Simulation summary

DD-r2SCANH with spin-orbit coupling predicts that tetragonal SrCuSeF in No. 129 has a DD-r2SCANH minimum direct gap minus fundamental gap of 0.00 eV. r2SCAN+U predicts that orthorhombic MnTiO4 in No. 65 has a shear modulus of elasticity of 124 GPa and a Young's modulus of elasticity of 318 GPa. r2SCAN+rVV10, contact part predicts that monoclinic CsFeSe2 in No. 15 (element: Fe) has a Fermi-contact part of the iron hyperfine field (HFF) of 12.6 T. DFT-r2SCAN gives orthorhombic Sc2Hf2Ru7As6 in No. 69 a maximum atomic magnetic moment μ_max of 0.21 μB, a J_s of 0.07 T, an unsigned degree of spin polarisation at E_F of 19 % and a FM stabilisation energy against the most favourable competing order of 4.5 meV per magnetic atom. DFT-r2SCAN predicts that ScZr7Co16In8 in Fm-3m has a net spin moment of 0.0 μ_B/atom. DFT-HSE06 predicts that trigonal Sn2Ge5Te2I10 in No. 164 has a calculated electronic band gap of 1.3 eV. DFT-PBE predicts that Heusler Rh2MnGe has a maximum atomic magnetic moment μ_max of 3.67 μB, a J_s of 0.99 T, an unsigned degree of spin polarisation at E_F of 25 % and a FM stabilisation energy against the most favourable competing order of 62 meV per magnetic atom. As measured, Rh2MnGe (Fm-3m) has a saturation moment per atom of 1.155 μB (saturation magnetisation). DFT-PBEsol gives trigonal Sr3Ag2H9 in No. 164 a V/N of 12 Å^3/atom. DFT-r2SCAN predicts that tetragonal CsTlOF2 in No. 123 has a calculated minimum direct band gap of 0.71 eV. r2SCAN+U predicts that orthorhombic ScMoBr6 in No. 51 has a formation enthalpy of -1.4 eV per atom. DFT-r2SCAN gives tetragonal KFeO in No. 139 a maximum atomic magnetic moment μ_max of 2.58 μB, a J_s of 0.00 T and a FM stabilisation energy against the most favourable competing order of -58.5 meV per magnetic atom. DFT-r2SCAN gives tetragonal EuIrAl3 in No. 107 a mass per unit volume of 7.12 g cm⁻³, a cohesive energy E_c of 4.65 eV per atom and a DOS(E_F) of 0.69 per eV per atom. r2SCAN+U gives Ag3CoF6 in C2/m a mass per unit volume of 6.14 g cm⁻³. DFT-r2SCAN predicts that orthorhombic NaSr2YSe4 in No. 65 has a V/N of 29 Å^3/atom. DFT-PBE predicts that Cs3NiO2 in P42/mnm has a mass per unit volume of 4.69 g cm⁻³, an energy above the lowest-energy combination of other phases of 22 meV per atom, a cohesive energy E_c of 3.14 eV per atom and a DOS(E_F) of 1.44 per eV per atom. DFT-r2SCAN predicts that tetragonal NiPtHg4 in No. 123 has a net spin moment of 0.0 μ_B/atom. r2SCAN+rVV10 predicts that orthorhombic potassium tetrachlorochromate(II) in No. 64 has a calculated minimum direct band gap of 0.66 eV. DFT-r2SCAN predicts that hexagonal LaMn2Ni3 in No. 191 has a maximum atomic magnetic moment μ_max of 3.56 μB, a J_s of 1.05 T, an unsigned degree of spin polarisation at E_F of 34 % and a FM stabilisation energy against the most favourable competing order of 34 meV per magnetic atom. r2SCAN+rVV10 predicts that tetragonal ordered Ba0.5Sr0.5HfN2 in No. 99 has a V/N of 17 Å^3/atom. DFT-r2SCAN gives β-potassium tetrafluoroargentate(II) (remark: the magnetic order is undecided) a maximum atomic magnetic moment μ_max of 0.56 μB, a J_s of 0.10 T and a FM stabilisation energy against the most favourable competing order of 0.0 meV per magnetic atom. DFT-r2SCAN gives rhombohedral CaSnSe2 in No. 166 a mass per unit volume of 4.84 g cm⁻³ and a cohesive energy E_c of 3.92 eV per atom. DFT-r2SCAN gives LiMgTi4Pd4 in P4/mmm a shear modulus of elasticity of 50.1 GPa and a Young's modulus of elasticity of 132 GPa. DFT-PBE gives tetragonal ThCo2B2 in No. 139 a net spin moment of 0.0 μ_B/atom. DFT-r2SCAN gives EuNb2VN4 in P-3m1 a V/N of 11 Å^3/atom.